Calculated properties

In experiments on Y3Fe5O12 (Ia-3d), the band gap is 3.0 eV.
Task: estimate the HLE17 result for Y3Fe5O12 (space group Ia-3d) (on the r2SCAN+U structure).
Answer: theoretical smallest valence-to-conduction band separation at the same k-point 1.90 eV

Measurements on NdPO4 (P21/c) find a formation enthalpy of -1965 kJ/mol (monazite, powder, 298.15 K, high temperature drop solution calorimetry).
Task: estimate the r2SCAN+D3 result for monazite-(Nd) (NdPO4).
Answer: formation energy from the elements -3.30 eV/atom

Experiment gives BiB3O6 (C2) a static permittivity of 13.8 (α, single crystal, 298 K, eps33 component, constant stress, impedance method).
Task: estimate the HSEsol result for α-BiB3O6 (space group C2).
Answer: ε_s 8.0

In experiments on Sr2Co2O5 (Ima2), the volume is 13.36 Å³/atom (diffraction).
Q: What does optB88-vdW give for Sr2Co2O5 (space group Ima2)?
A: The atomic volume is 13.1 Å^3/atom.

Task: estimate the PBEsol, harmonic, on the crystal relaxed again in that result for WOCl4 (space group I4) (remark: relaxed again to a volume 9% larger than its ground state's).
Answer: ω_max(Γ) with LO-TO splitting 884 cm^-1

As measured, BaTiSi3O9 (P-6c2) has a = 6.6, c = 9.71 Å (benitoite).
Task: estimate the r2SCAN+rVV10 result for BaTiSi3O9 (space group P-6c2).
Answer: a-axis lattice constant 6.631 Å and cell parameter along the c axis 9.776 Å

Task: estimate the r2SCAN+D3 result for BaNd2Ti3O10 (space group P21/m) (remark: it relaxed far from the starting structure).
Answer: formation energy from the elements -3.57 eV/atom

Q: What does HSEsol give for β-NaBH4 (space group P42/nmc)?
A: The theoretical E_g is 7.37 eV.